Simulation summary

LaCrF6 (Fm-3m) / HSE / cell volume per atom 19.0 Å³ per atom
HfGe₂ (Cmcm, orthorhombic) / r²SCAN / cell volume per atom 17.8 Å³ per atom; vs experiment: volume 18.03 Å³/atom (diffraction)
SnCuNi₂ (Pmmm, orthorhombic) / HSE / cell volume per atom 13.1 Å³ per atom; vs experiment: SnCuNi2 (Fm-3m): volume 13.05 Å³/atom (diffraction)
NiCaO₃ (I4/mcm, tetragonal) / r²SCAN / cell volume per atom 10.1 Å³ per atom
Cs4KNaAs2 (P-6m2) / HSE / cell volume per atom 42.9 Å³ per atom
Au₅V (P2/m, monoclinic) / r²SCAN / cell volume per atom 17.3 Å³ per atom
MnLiF₄ (P2₁/c, monoclinic) / GGA-PBEsol / cell volume per atom 11.0 Å³ per atom
Cu₈Au₅Pd (Cmmm, orthorhombic) / EAM (force field) / cell volume per atom 14.1 Å³ per atom
VBaS₃ (C222₁, orthorhombic) / MACE-MPA-0 (machine-learned potential) / cell volume per atom 22.1 Å³ per atom; vs experiment: volume 21.73 Å³/atom (diffraction)
Pb₃GeO₈ (P2, monoclinic) / TM / cell volume per atom 12.7 Å³ per atom
YAlO3 (Pnma) / HSE / cell volume per atom 10.1 Å³ per atom; vs experiment: YAlO3 (P63/mmc): volume 12.34 Å³/atom (diffraction)
Ga₅As₃Se₃ (Pmm2, orthorhombic) / GGA-PBEsol / cell volume per atom 23.7 Å³ per atom
U₂SO₃Cl₄ (R3m, rhombohedral) / r2SCAN+D3(BJ) / cell volume per atom 21.7 Å³ per atom
Ru₃OsTi₂Si₂ (Pn3̄m, cubic) / PET-OMAD-S (machine-learned potential) / cell volume per atom 13.1 Å³ per atom
In₅PAs₄ (Imm2, orthorhombic) / HSE / cell volume per atom 27.8 Å³ per atom
Al₄In₄Se₃S₅ (Pm, monoclinic) / r2SCAN+rVV10 / cell volume per atom 25.1 Å³ per atom